Computed values

crystal	space group	system	expt.	method	remark	result
Rh2VSn	I4/mmm, #139	-	-	revPBE	in its own antiferromagnetic order	net magnetic moment μ 0.00 Bohr magnetons per atom
ZrSiS	P4/nmm, #129	-	a = 3.544 Å (tetragonal)	vdW-DF3-opt2	-	a-axis lattice constant 3.546 angstrom; c 8.062 angstrom
perovskite TbScO3	-	-	-	vdW-DF-cx	-	formation energy -3.72 eV atom⁻¹
zircon-type LuPO4	I41/amd	-	formation enthalpy -1956 kJ/mol (powder, 298.15 K, oxide-melt solution calorimetry)	LDA	-	formation energy -3.37 eV atom⁻¹
spinel Ag2WO4	-	-	-	PBE0	-	cell volume per atom 15.0 A^3/atom
CsCl-type TlCl	-	-	zone-centre TO phonon 63 cm⁻¹ (infrared reflectivity oscillator fit)	PET-OMat, harmonic, on a structure that the potential relaxed and DFT didn't	too near zero to be told from an imaginary frequency; without LO-TO splitting	highest phonon wavenumber at q = 0 (without LO–TO splitting) 17 cm-1
triphylite (LiFePO4)	-	-	saturation moment per atom 0.6286 μB (orthorhombic olivine, single crystal, in a saturating field, 5 K, pulsed-field magnetization)	r²SCAN+U	in its own antiferromagnetic order	net magnetic moment μ 0.00 Bohr magnetons per atom
K3B6O10Cl	R3m, #160	r²SCAN-relaxed geometry	-	QSGW	-	theoretical minimum vertical gap between the valence and conduction bands 10.26 eV
EuIrGe3	I4mm, #107	-	-	rVV10	-	spin contribution to the Eu magnetic moment 6.70 Bohr magnetons
CaZn2	Imma, #74	-	-	RPBE	-	c33 59.4 GPa; c44 20.7 GPa; c66 15.2 GPa
GdPd3	Pm-3m, #221	-	-	BLYP	-	spin contribution to the Gd magnetic moment 6.93 Bohr magnetons
Ag7PbP3S12	P21/c, #14	r²SCAN-relaxed geometry	-	r²SCAN0	it relaxed far from the starting structure	theoretical minimum vertical gap between the valence and conduction bands 3.57 eV
rock salt BaS	-	-	refractive index 2.155 (B1, rock salt, at 589 nm)	r²SCAN+D3	of the electrons alone, at long wavelengths	index of refraction 2.10; birefringence 0.000
Ni2Mo3O8	P63mc, #186	-	a = 5.757, c = 9.88 Å (300 K, powder diffraction)	PBE	-	a-axis lattice constant 5.777 angstrom; c 9.954 angstrom
Li2CdGeS4	Pmn21, #31	-	band gap 3.15 eV	HSE06	-	theoretical minimum vertical gap between the valence and conduction bands 3.47 eV
zircon-type EuVO4	-	-	a = 7.241, c = 6.368 Å (zircon, 300 K, powder XRD)	AM05	-	a-axis lattice constant 7.262 angstrom; c 6.334 angstrom
alpha′-NaV2O5	-	-	a = 3.611, b = 11.303, c = 4.753 Å (diffraction, on the paper's own axes)	r²SCANh	-	a-axis lattice constant 3.580 angstrom; lattice parameter b 11.214 angstrom; c 4.804 angstrom
BaV2O6·H2O	P212121, #19	-	-	r²SCAN+D3	-	cell volume per atom 13.2 A^3/atom
CaMg2Bi2	P-3m1, #164	r2SCAN+rVV10 optimized structure	-	B3LYP	-	theoretical E_g 1.60 eV
Sc5Ga3	P63/mcm, #193	-	formation enthalpy -475 kJ/mol (give or take 0.021, by high-temperature direct synthesis calorimetry)	rVV10	-	formation energy -0.48 eV atom⁻¹
A15 V3Sn	Pm-3n, #223	-	formation enthalpy -66.9 kJ/mol (cubic, 298 K)	RPBE	-	formation energy -0.05 eV atom⁻¹
pyrophanite (MnTiO3)	R-3	-	volume 10.89 Å³/atom (diffraction)	PBE+U	-	cell volume per atom 11.3 A^3/atom
SnGeS3	P21/c, #14	r2SCAN+rVV10 optimized structure	band gap 2.23 eV	r²SCAN0	-	theoretical minimum vertical gap between the valence and conduction bands 3.18 eV
α-LiIO3	-	-	band gap 4.37 eV (298 K)	HSE06	-	theoretical E_g 5.39 eV